Simulation summary

Sr₂CAs₂BrI (Cm); PBEsol (remark: without LO-TO splitting); highest Γ-point phonon frequency: 1083 cm^-1
2H-molybdenum ditelluride (P6₃/mmc); rVV10 (remark: without LO-TO splitting); highest Γ-point phonon frequency: 272 cm^-1 [experiment: highest zone-centre phonon 290 cm⁻¹ (micro-Raman)]
V₃C₄ (Immm); r²SCAN (remark: without LO-TO splitting); highest Γ-point phonon frequency: 1018 cm^-1
Sc2CuSn (P4/mmm); PBEsol (remark: without LO-TO splitting); highest Γ-point phonon frequency: 242 cm^-1
LaIn₂BiTe₄ (P2/m), (001) biaxial strain, ε = +3.6%; PBEsol (remark: without LO-TO splitting); highest Γ-point phonon frequency: 125 cm^-1
Ba₂OTe (P4/nmm); PBEsol (remark: without LO-TO splitting); highest Γ-point phonon frequency: 380 cm^-1
B1 yttrium nitride, (001) biaxial strain, ε = +1%; r²SCAN (remark: without LO-TO splitting); highest Γ-point phonon frequency: 230 cm^-1
FeSi-type ruthenium monosilicide, +3% [001] uniaxial strain, lateral dimensions fixed; HSE06 (remark: without LO-TO splitting); highest Γ-point phonon frequency: 445 cm^-1
GeAsSe (Pnna), -3% biaxial strain in the (001) plane; PET-MAD-S 1.6+D3(BJ) (machine-learned potential) (remark: without LO-TO splitting); highest Γ-point phonon frequency: 328 cm^-1
Ag₂TeCl₆ (R-3); LDA (remark: without LO-TO splitting); highest Γ-point phonon frequency: 265 cm^-1
lithium indium telluride (P-3m1); MACE-MPA-0 (machine-learned potential) (remark: without LO-TO splitting); highest Γ-point phonon frequency: 184 cm^-1
ZrNbV₄ (F-43m), uniaxial [111] strain of -1%; PET-OMAD-S (machine-learned potential) (remark: without LO-TO splitting); highest Γ-point phonon frequency: 320 cm^-1